Ta5CN4 [P-6m2]; r²SCAN; total magnetic moment per atom 0.0 μB per atom
orthorhombic CuTiSi [Pnma, orthorhombic]; r²SCAN; volumetric mass density 5.68 g cm⁻³; decomposition energy ΔEd (compound minus competing phases) -41 meV per atom; E_coh 4.98 eV/atom; N(EF) 0.56 per eV per atom
orthorhombic RhRe [Pnma, orthorhombic]; r²SCAN; average energy of a set of vacancies 2.87 eV
BaSr2Sc6Zr6Sb6S3 [Pmmn]; r²SCAN; surface energy γ of the lowest-energy face in its most stable termination 0.39 J/m²; work function of the most stable termination of the lowest-energy surface 1.17 eV
CsDyMgSe3 [Cmcm], (010) surface; r2SCAN+rVV10; surface formation energy 0.4 J/m²
hexagonal SnZr₄C₃ [P6₃/mmc, hexagonal]; PBEsol; rigidity modulus 121 GPa; Young's modulus (Y) 294 GPa
cubic ordered MgTe₀.₈₇₅S₀.₁₂₅ [P4̄3m, cubic]; HSEsol; volumetric mass density 3.67 g cm⁻³; decomposition energy ΔEd (compound minus competing phases) 27 meV per atom
La3Cu3As4 [I-43d]; r2SCAN+rVV10; volumetric mass density 7.28 g cm⁻³; decomposition energy ΔEd (compound minus competing phases) 95 meV per atom; E_coh 4.77 eV/atom
monoclinic Ta₅ZrC₅(010) [C2/m, monoclinic]; r²SCAN; surface formation energy 1.9 J/m²
hexagonal GaCo₂Fe₂Te [P6̄, hexagonal]; r²SCAN; decomposition energy ΔEd (compound minus competing phases) 325 meV per atom; N(EF) 0.30 per eV per atom
trigonal CuPd₄Ni(0001) [P3̄m1, trigonal], slab: large; RPBE; RPBE ΔE_ads(*O) 1.74 eV; RPBE-calculated adsorption energy E_ads for OH 1.01 eV; relative adsorption energy Ead(O) − Ead(OH) at the RPBE level 0.73 eV
tetragonal IrSnI₅ [P4₁, tetragonal], spin polarization neglected; r²SCAN; volume per atom 54 Å³ per atom
orthorhombic Bi₂Sr₂O₇ [Imma, orthorhombic]; r²SCAN; volumetric mass density 7.03 g cm⁻³; decomposition energy ΔEd (compound minus competing phases) -58 meV per atom; E_coh 4.42 eV/atom
tetragonal Sn₄Au₄Hf₃ [I4̄2m, tetragonal]; HSE06; computed band-gap energy 0.6 eV
PbO2 [P2/m]; r²SCAN; volume per atom 16 Å³ per atom; vs lab value: PbO2 (P42/mnm): volume = 13.88 Å³/atom (diffraction)
NbPdTe4 [P4/mcc]; r2SCAN+rVV10; volumetric mass density 7.77 g cm⁻³; decomposition energy ΔEd (compound minus competing phases) 88 meV per atom; E_coh 3.90 eV/atom; N(EF) 0.38 per eV per atom
rhombohedral Sr₃GeN₃ [R3̄, rhombohedral]; r²SCAN; volume per atom 19 Å³ per atom
orthorhombic CuBiLiSbS₄ [Pmn2₁, orthorhombic]; HSE06; computed minimum vertical gap between the valence and conduction bands 1.99 eV
GaO [C2/m], no spin; r²SCAN; volumetric mass density 5.26 g cm⁻³; E_coh 4.38 eV/atom; N(EF) 0.117 per eV per atom
orthorhombic Ca₂TaP₃O₁₂(010) [Fddd, orthorhombic]; r²SCAN; VBM depth below vacuum 7.2 eV
monoclinic vanadium pentoxide [C2/m, monoclinic]; r2SCAN+rVV10; volume per atom 12 Å³ per atom; vs lab value: volume = 12.42 Å³/atom (diffraction)
monoclinic Tl₂Cd₄Hf₆N₃ [C2/m, monoclinic]; r²SCAN; rigidity modulus 64 GPa; Young's modulus (Y) 162 GPa
trigonal Fe₃NdBa₂O₉ [P3̄c1, trigonal]; r2SCAN+U; rigidity modulus 89 GPa; Young's modulus (Y) 225 GPa
orthorhombic Bi₃Ca₂Sr₂K₃F₂₀ [Cmm2, orthorhombic]; r²SCAN; volumetric mass density 4.77 g cm⁻³; decomposition energy ΔEd (compound minus competing phases) 32 meV per atom; E_coh 4.50 eV/atom
hexagonal Y₂Ge₃O₉ [P6₃/m, hexagonal], carriers: electrons; HSE06 with spin-orbit coupling where it matters, at 300 K; electron density-of-states effective mass (HSE06) 0.45 mₑ
triclinic Sc₃Ge₆SbTe₁₂ [P1̄, triclinic]; r²SCAN; total magnetic moment per atom 0.0 μB per atom
orthorhombic AuPt₃Ti₃ScGe₄ [Pmm2, orthorhombic]; r²SCAN; bulk modulus B 148 GPa
triclinic ordered CuGaAl₂Te₀.₅S₄.₅ [P1, triclinic]; the study of doping limits (r2SCAN, against HSE06's band edges); lowest Fermi level attainable by p-type doping, referenced to the VBM 1.13 eV; EC − EF at the n-type doping limit 0.92 eV; min(n-type doping limit below CBM, p-type doping limit above VBM) 0.92 eV
monoclinic GeB₄O₇ [P2/c, monoclinic]; r²SCAN; enthalpy of formation -2.3 eV/atom
monoclinic Ca₂Ge₃ [P2₁/m, monoclinic]; r²SCAN; volumetric mass density 4.09 g cm⁻³; decomposition energy ΔEd (compound minus competing phases) 7 meV per atom; E_coh 3.79 eV/atom; N(EF) 0.21 per eV per atom
orthorhombic Sc₈Rb₉O₁₆ [Pmm2, orthorhombic]; r2SCAN+rVV10; volume per atom 18 Å³ per atom
BiRhO3 [R-3]; HSE06; lowest formation energy of an AB + BA antisite defect pair 3.03 eV